DFT results

Mo by HSE06 hybrid DFT -> near-Fermi-level density of states (DOS, window half-width ≈ 0.2 eV) 0.427 states/eV per atom, mean magnitude of the group velocity on the Fermi surface 10.15 10⁵ m/s
L12 Pt3Sn (space group Pm-3m, #221), +3.6% shear deformation between [110] and [001] by HISS -> near-Fermi-level density of states (DOS, window half-width ≈ 0.2 eV) 0.218 states/eV per atom, mean magnitude of the group velocity on the Fermi surface 4.127 10⁵ m/s, strain energy per atom 6.352 meV/atom, shear stress τ 3.487 GPa
NiAu6 (space group R-3m, #166) by SCAN+rVV10 -> near-Fermi-level density of states (DOS, window half-width ≈ 0.2 eV) 0.410 states/eV per atom
merenskyite (PdTe2), (10-10)-plane biaxial strain: +1.5% by MGGAC -> near-Fermi-level density of states (DOS, window half-width ≈ 0.2 eV) 0.439 states/eV per atom, mean magnitude of the group velocity on the Fermi surface 5.843 10⁵ m/s
TiCu2Ga5 (space group I4/mmm, #139) by TASK -> near-Fermi-level density of states (DOS, window half-width ≈ 0.2 eV) 0.239 states/eV per atom
IrSn2 (space group Fm-3m, #225), +1.6% biaxial strain parallel to (001), zero out-of-plane strain by DFT (PBEsol) -> near-Fermi-level density of states (DOS, window half-width ≈ 0.2 eV) 0.460 states/eV per atom, mean magnitude of the group velocity on the Fermi surface 7.274 10⁵ m/s, strain energy per atom 8.355 meV/atom, average in-plane stress (σxx + σyy)/2 (tensile > 0) 4.239 GPa
hcp Cd, at 3 gigapascals by r2SCAN meta-GGA -> near-Fermi-level density of states (DOS, window half-width ≈ 0.2 eV) 0.242 states/eV per atom
Nb4B2PtSe (space group P-6m2) by LAK -> near-Fermi-level density of states (DOS, window half-width ≈ 0.2 eV) 0.442 states/eV per atom
Zr4Ir2Co (space group R-3m, #166), at 4 gigapascals by r2SCAN meta-GGA -> near-Fermi-level density of states (DOS, window half-width ≈ 0.2 eV) 0.519 states/eV per atom, spin polarization around the Fermi energy 29.79 %, largest local spin magnetic moment μ_spin 1.527 μB
Sc2Sn3 (space group Immm, #71) by optB86b-vdW -> near-Fermi-level density of states (DOS, window half-width ≈ 0.2 eV) 0.610 states/eV per atom
hexagonal Ge2Sb2Te5 (space group P-3m1, #164) by LDA+SOC (remark: doubtful: the k-mesh, or the interpolation on it, may be too coarse) -> near-Fermi-level density of states (DOS, window half-width ≈ 0.2 eV) 0.116 states/eV per atom
Y2Pd4In3 (space group P-3m1, #164) by DFT (PBEsol) -> near-Fermi-level density of states (DOS, window half-width ≈ 0.2 eV) 0.448 states/eV per atom
Np2Pt2Sn (space group P4/mbm, #127) by LDA (VWN) -> near-Fermi-level density of states (DOS, window half-width ≈ 0.2 eV) 3.441 states/eV per atom, spin polarization around the Fermi energy 81.18 %, largest local spin magnetic moment μ_spin 3.312 μB
YPd5Al2 (space group I4/mmm, #139) by PBEsol+SOC -> near-Fermi-level density of states (DOS, window half-width ≈ 0.2 eV) 0.258 states/eV per atom
Hf2VS4Te2 (space group Cm, #8) by r2SCAN+SOC -> near-Fermi-level density of states (DOS, window half-width ≈ 0.2 eV) 0.377 states/eV per atom, largest local spin magnetic moment μ_spin 1.562 μB, maximum absolute site-resolved orbital moment m_orb 0.019 μB
Ge3S4Te2 (space group P3m1), +0.5% biaxial strain in the (0001) plane by r2SCAN-L -> near-Fermi-level density of states (DOS, window half-width ≈ 0.2 eV) 0.513 states/eV per atom
Ti3MoRu3Co (space group P4mm) by DFT (PBEsol) -> near-Fermi-level density of states (DOS, window half-width ≈ 0.2 eV) 0.625 states/eV per atom, spin polarization around the Fermi energy -6.45 %, largest local spin magnetic moment μ_spin 1.213 μB, MAE per atom (> 0 for easy axis) -0.008 meV/atom, magnetocrystalline anisotropy energy density (positive for an easy axis) -0.091 MJ/m³, orbital magnetic moment μL of the most magnetic species 0.055 μB
RhNiZnGa (space group F-43m), +3.6% biaxial strain in the (110) plane by HSE06 hybrid DFT -> near-Fermi-level density of states (DOS, window half-width ≈ 0.2 eV) 0.292 states/eV per atom, mean magnitude of the group velocity on the Fermi surface 7.125 10⁵ m/s, strain energy per atom 22.47 meV/atom, average in-plane stress (σxx + σyy)/2 (tensile > 0) 7.332 GPa
6R-TaSe2 by r2SCAN+D3(BJ) -> near-Fermi-level density of states (DOS, window half-width ≈ 0.2 eV) 0.602 states/eV per atom
Fe2CoPt2Ni3 (space group Pmmm, #47), at 4 gigapascals by DFT (PBEsol) -> near-Fermi-level density of states (DOS, window half-width ≈ 0.2 eV) 0.682 states/eV per atom, spin polarization around the Fermi energy -42.92 %, largest local spin magnetic moment μ_spin 2.896 μB
Mn3Si (space group Pm-3n, #223) by rev-vdW-DF2 -> near-Fermi-level density of states (DOS, window half-width ≈ 0.2 eV) 1.433 states/eV per atom, spin polarization around the Fermi energy 31.46 %, largest local spin magnetic moment μ_spin 0.541 μB; vs experimental value: Mn3Si (Fm-3m): ordered moment = 1.72 μB (single crystal, for Mn, single-crystal neutron diffraction)
LaAgS (space group P4/nmm) by WC -> near-Fermi-level density of states (DOS, window half-width ≈ 0.2 eV) 0.147 states/eV per atom
PtPd3Ni4 (space group I4/mmm, #139) by DFT-LDA -> near-Fermi-level density of states (DOS, window half-width ≈ 0.2 eV) 1.757 states/eV per atom, spin polarization around the Fermi energy -54.88 %, largest local spin magnetic moment μ_spin 0.669 μB
PuSb (space group P4/mmm, #123) by r2SCAN meta-GGA (remark: doubtful: it relaxed to a cell whose proportions differ from the given one's by over 8%) -> near-Fermi-level density of states (DOS, window half-width ≈ 0.2 eV) 1.442 states/eV per atom, mean magnitude of the group velocity on the Fermi surface 2.228 10⁵ m/s, spin polarization around the Fermi energy 66.18 %, largest local spin magnetic moment μ_spin 5.386 μB, relative energy vs. the Pm-3m polymorph -37.61 meV/atom; vs experimental value: PuSb (Fm-3m): ordered moment = 0.63 μB (for Pu)
MnFeGe (space group P63/mmc, #194), at 9 gigapascals by DFT (PBEsol) -> near-Fermi-level density of states (DOS, window half-width ≈ 0.2 eV) 0.719 states/eV per atom, spin polarization around the Fermi energy 2.68 %, largest local spin magnetic moment μ_spin 2.165 μB
Hf3NbC3N (space group Amm2), on the lattice of Hf3ZrC3N by AM05 -> near-Fermi-level density of states (DOS, window half-width ≈ 0.2 eV) 0.284 states/eV per atom
TiWNiAl5 (space group P2, #3), under uniaxial strain of +1.5% in the [010] direction by BEEF-vdW -> near-Fermi-level density of states (DOS, window half-width ≈ 0.2 eV) 0.634 states/eV per atom, strain energy per atom 2.736 meV/atom, longitudinal stress in uniaxial tension (+) or compression (−) 3.897 GPa
Ce3Ni2B2N3 (space group I4/mmm), -1% biaxial strain in the (001) plane by SOGGA11 -> near-Fermi-level density of states (DOS, window half-width ≈ 0.2 eV) 1.016 states/eV per atom
WVSe4 (space group Cmm2, #35) by rev-vdW-DF2 -> near-Fermi-level density of states (DOS, window half-width ≈ 0.2 eV) 0.597 states/eV per atom
WRu4 (space group I4/m, #87) by WC -> near-Fermi-level density of states (DOS, window half-width ≈ 0.2 eV) 1.035 states/eV per atom
Ba3Ag3AuIn2 (space group Cm, #8), (100)-plane biaxial strain: +0.5% by MVS -> near-Fermi-level density of states (DOS, window half-width ≈ 0.2 eV) 0.650 states/eV per atom
Zr2PdSi2 (space group P4/mbm, #127) by DFT (PBEsol) (remark: doubtful: the average over energy may be far from the value at the Fermi level itself, and can even change the other way) -> near-Fermi-level density of states (DOS, window half-width ≈ 0.2 eV) 0.406 states/eV per atom